Q: What does derived from AMSET without the carriers' screening of phonons (r2SCAN's bands fitted to HSE06's, with spin-orbit coupling), and from the phonons' Boltzmann equation (r2SCAN) give for SnGeO4 (Cmmm)?
A: The maximum n-type thermoelectric figure of merit at 900 K (κL scaled from 300 K) is 0.0226.

Task: estimate the r2SCAN result for a (001)-oriented Al2Hf3 surface (P42/mnm).
Answer: surface energy σ 2.08 J/m2

Q: What does r2SCAN+rVV10 give for WSn3O6 (C2/c)?
A: The electron density-of-states effective mass is 2.28 mₑ, the density of states effective mass of holes mdh is 7.76 mₑ, the minimum energy separation to the next conduction band for states near the CBM is 0.07 eV, the electron effective mass in the lightest direction is 1.23 mₑ, the electron effective mass in the heaviest direction is 2.04 mₑ and the splitting between the spin-up and spin-down conduction band minima is 0.00 eV.

Task: estimate the HSE06 result for GaZnON (Pca21).
Answer: computed Eg^dir 2.65 eV, ρ_calc 5.88 g/cc and decomposition energy (negative if stable) 8 meV/atom

Task: estimate the r2SCAN+rVV10 result for the (010) surface of PtGeS (Pca21).
Answer: surface energy σ 1.01 J/m2

Q: What does r2SCAN+rVV10 give for a (0001)-oriented AuSb3 surface (R-3m)?
A: The surface energy σ is 0.59 J/m2.

Q: What does r2SCAN+U give for Mo2Fe2MgO8Cl2 (C2/m)?
A: The V/N is 16.7 A^3/atom.

Task: estimate the r2SCAN, with a whole hole result for Zr2O(PO4)2 (Cmce) (element: P, hole: whole).
Answer: position of the first maximum in the first derivative of the full-core-hole P K-edge XAS spectrum 2149.9 eV, P K-edge first-peak energy with a full core hole 2153.1 eV, X-ray absorption cross section at the first maximum of the phosphorus K edge in the full-core-hole approximation 0.587 Mb and energy of the strongest P K-edge peak (full core hole) 2153.1 eV

Q: What does r2SCAN give for a (011)-oriented Ga6Fe6Ho surface (Immm)?
A: The surface energy σ is 1.86 J/m2.

Q: What does r2SCAN+rVV10 give for AlPd5I2 (I4/mmm)?
A: The modulus of rigidity (G) is 26 GPa and the Young's modulus of elasticity is 65 GPa.

Q: What does r2SCAN give for NbCa5N5 (Pbcm)?
A: The max. principal κL (300 K, BTE, r2SCAN) is 5.24 W/m-K.

Task: estimate the HSE06 result for ZrO2 (Pca21).
Answer: computed Eg^dir 5.64 eV and computed energy gap including spin-orbit interaction 5.49 eV
Experimentally, ZrO2 (monoclinic, P21/c) has a smallest direct gap of 5.3 eV (electron energy loss spectroscopy). Experimentally, ZrO2 (phase not stated) has a band gap of 5.8 eV (indirect).